First-principles data

| Crystal | Space group | Case | Functional | Remark | Result | experiment |
|---|---|---|---|---|---|---|
| Ti2W2CN | I-4m2 | - | PET-OMat-S (machine-learned potential) | - | B0 203 GPa | - |
| Mg2ZnO3 | C2/m | -3% (001) biaxial strain | DFT-PBEsol | - | strain energy 19.66 meV per atom; direction-averaged in-plane stress σip (positive for tension) -11.38 GPa | - |
| ordered In0.5Ga0.5As | Aem2 | ε_[001] = -1%, uniaxial | DFT-PBEsol | - | strain energy 0.437 meV per atom; uniaxial normal stress (compression negative) -0.499 GPa | - |
| ordered Ta0.5Nb0.5N | Pmma | - | DFT-PBEsol | - | cell length a 5.533 Å; unit-cell edge length b 2.951 Å; unit-cell parameter c 5.114 Å; mass per unit volume 12.01 g/cm³; mean nearest-neighbor separation 2.192 Å | - |
| Ga4SeS3 | - | sheet, -1.6% uniaxial strain in its plane, at right angles to a shortest lattice vector | DFT-r2SCAN | - | strain energy 2.115 meV per atom; uniaxial stress as force per unit width (positive for tension) -1.379 N/m | - |
| Mo5B6 | Cmmm | - | DFT-r2SCAN | - | computed bandgap energy 0.0 eV | - |
| zinc-blende CdS | F-43m | under 1 GPa | DFT (LDA) | - | hole effective mass (harmonic mean over directions) 0.280 m0 | CdS (phase not stated) at ambient pressure: hole mass 0.8 m_e (weighted average) |
| InGaAl2P4 | P3m1 | - | GFN1-xTB (tight binding) | - | volume per atom 23 Å3/atom | - |
| ordered Ta1.5Nb1.5Si2 | Amm2 | - | DFT-r2SCAN | - | mass per unit volume 9.840 g/cm³; mean nearest-neighbor separation 2.533 Å; cell length a 3.503 Å; unit-cell edge length b 9.491 Å; unit-cell parameter c 9.481 Å; mean distance d_avg of the 9 nearest atoms from the Si site 2.621 Å | - |
| NaCrSe2 | R-3m | +3% biaxial strain in the (0001) plane, other dimensions held | mBJ | - | largest on-site spin moment 2.878 Bohr magnetons | unstrained NaCrSe2 (R-3m): ordered moment 2.36 μB (for Cr, powder neutron diffraction) |
| Ru3Pt | P-6m2 | -1.5% (0001) biaxial strain | DFT-PBE | - | mean density of states in a window of roughly ±0.2 eV centred on EF 1.026 states/eV per atom | - |
| L11 CoPt | - | ε_[0001] = -1.5%, uniaxial | MEAM (force field) | - | strain energy 2.268 meV per atom; uniaxial normal stress (compression negative) -3.535 GPa | - |
| NiCu2 | I4/mmm | +0.8% (001) biaxial strain | MEAM (force field) | without LO-TO splitting | ω_max(Γ) 241 1/cm | - |
| NbSi2 | I4/mmm | on the lattice of MoSi2 | DFT (LDA) | - | mean density of states in a window of roughly ±0.2 eV centred on EF 0.319 states/eV per atom; avg. Fermi velocity vF 6.855 10⁵ m/s | - |
| SnGeO4 | Pmn21 | +0.5% uniaxial strain along [100] | MACE-MPA-0+D3(BJ) (machine-learned potential) | - | volume per atom 11 Å3/atom | - |
| θ-TaN | P-6m2 | +3% (0001) biaxial strain | DFT-PBE | - | lowest optical phonon frequency at Γ (imaginary shown as negative) 473.6 1/cm | - |
| CaHfO2F2 | R3m | ε_[11-20] = -2.4%, uniaxial | DFT (LDA) | - | volume per atom 12 Å3/atom | - |
| zinc-blende HgSe | - | -2.4% (111) biaxial strain | DFT-PBE | without LO-TO splitting | ω_max(Γ) 118 1/cm | unstrained HgSe (F-43m): highest zone-centre phonon 133 cm⁻¹ (90 K, Raman scattering) |
| RuNiSi4 | R-3m | - | DFT-PBEsol | - | volume per atom 14 Å3/atom | - |
| CuCdZn2O4 | Amm2 | - | PET-OMat-S (machine-learned potential) | - | Voigt–Reuss–Hill shear modulus 18.99 GPa; VRH Young's modulus 53.57 GPa; polycrystalline Poisson's ratio ν (Hill average) 0.411; polycrystalline longitudinal sound velocity 4.781 km/s; isotropic aggregate VS 1.859 km/s; θD from elastic constants 260.3 K | - |
| Mg2Zn2S3Se | P3m1 | - | DFT-PBE | without LO-TO splitting | ω_max(Γ) 369 1/cm | - |
| ordered PtGe0.125Si0.875 | Pm | +3% (100) biaxial strain | DFT (LDA) | - | computed bandgap energy 0.0 eV | - |
| ZnGaAlO4 | Imma | +1% (001) biaxial strain | DFT-PBEsol | - | cell length a 5.833 Å; unit-cell edge length b 5.907 Å; unit-cell parameter c 8.151 Å; mass per unit volume 5.348 g/cm³; mean nearest-neighbor separation 1.940 Å; shortest Ga nearest-neighbour distance 1.992 Å | - |
| Ga | Cmce | +1.2% (100) biaxial strain | DFT-PBE | - | longest Ga bond length in the first coordination shell 2.816 Å; ε⊥ (normal to the (100) plane) -1.329 % | - |
| LaLuO3 | P3m1 | -2% (0001) biaxial strain | DFT-r2SCAN | - | volume per atom 14 Å3/atom | - |
| PrMnCo | Ima2 | +2.4% (001) biaxial strain | MACE-MPA-0 (machine-learned potential) | doubtful: it relaxed to a cell whose proportions differ from the given one's by over 8% | volume per atom 18 Å3/atom | - |
| GeSi2 | Cm | ε_[010] = -2%, uniaxial | DFT-PBEsol | - | cell length a 20.33 Å; unit-cell edge length b 3.817 Å; unit-cell parameter c 6.774 Å; mass per unit volume 3.459 g/cm³; mean nearest-neighbor separation 2.362 Å; shortest Ge nearest-neighbour distance 2.370 Å | - |
| ordered Si0.5Ge0.125Sn0.375 | Cmm2 | - | revTPSS | - | mean density of states in a window of roughly ±0.2 eV centred on EF 0.040 states/eV per atom | - |
| LuSc3Ga2Al2O12 | R3 | ε_[0001] = -1.2%, uniaxial | SevenNet-0 (machine-learned potential) | - | volume per atom 11 Å3/atom | - |
| K2Se | P63/mmc | - | DFT-PBEsol | - | volume per atom 31 Å3/atom | K2Se (Fm-3m): volume 37.69 Å³/atom (diffraction) |
| CaZrMn2Co2 | Imm2 | -1% (001) biaxial strain | DFT (LDA) | - | mean density of states in a window of roughly ±0.2 eV centred on EF 1.178 states/eV per atom; spin polarization near EF -5.69 %; largest on-site spin moment 1.374 Bohr magnetons | - |
| Cu2TeBr2 | Pmmm | - | rev-vdW-DF2 | - | enthalpy of formation -0.2 eV/atom | - |